{"formula": "GeSi3C4", "sg": "P3m1", "case": "at the lattice parameters of SnSi3C4", "xc": "DFT-PBE", "G_VRH [GPa]": 156.4, "E_VRH [GPa]": 341.8, "stiffness matrix element C11 [GPa]": 369.6, "stiffness matrix element C12 [GPa]": 45.24, "stiffness matrix element C13 [GPa]": 10.00}
{"formula": "Zn2SnHfO6", "sg": "R3", "xc": "DFT-PBEsol", "electron effective mass m* [m_e]": 0.29}
{"formula": "HgZn2Sn3P6", "sg": "P-4m2", "case": "biaxial ε_∥ = +1.5%, (001) plane", "xc": "DFT-HSE06", "calculated energy band gap [eV]": 0.7}
{"formula": "wurtzite gallium mononitride", "xc": "PBE+D3", "volume per atom [Å3/atom]": 12, "measured": "volume = 11.52 Å³/atom (diffraction)"}
{"formula": "perovskite-type rubidium niobate", "sg": "Amm2", "case": "biaxial ε_∥ = -1.5%, (001) plane", "xc": "DFT-PBEsol", "lattice constant a [angstrom]": 3.925, "b-axis length [angstrom]": 5.706, "unit-cell parameter c [angstrom]": 5.875, "density [g cm⁻³]": 5.714, "average nearest-neighbor distance ⟨d_NN⟩ [angstrom]": 2.076, "shortest O nearest-neighbour distance [angstrom]": 1.867, "measured": "RbNbO3 (orthorhombic perovskite, Amm2): a = 3.994, b = 5.822, c = 5.865 Å (single crystal, 293 K, single-crystal XRD, on the paper's own axes)"}
{"formula": "low quartz (silicon(IV) oxide)", "xc": "DFT-PBE", "volume per atom [Å3/atom]": 13, "measured": "volume = 12.55 Å³/atom (diffraction)"}
{"formula": "InAl2Bi3", "sg": "P3m1", "case": "at the lattice parameters of InAl2Sb3", "xc": "rVV10", "remark": "doubtful", "density of electronic states g(E) within roughly 0.2 eV on either side of the Fermi level [states/eV per atom]": 0.500}
{"formula": "Ca2OsGaO6", "sg": "Fm-3m", "xc": "r2SCAN+D3(BJ)", "remark": "not the ground state", "largest atomic spin magnetic moment [Bohr magnetons]": 1.343}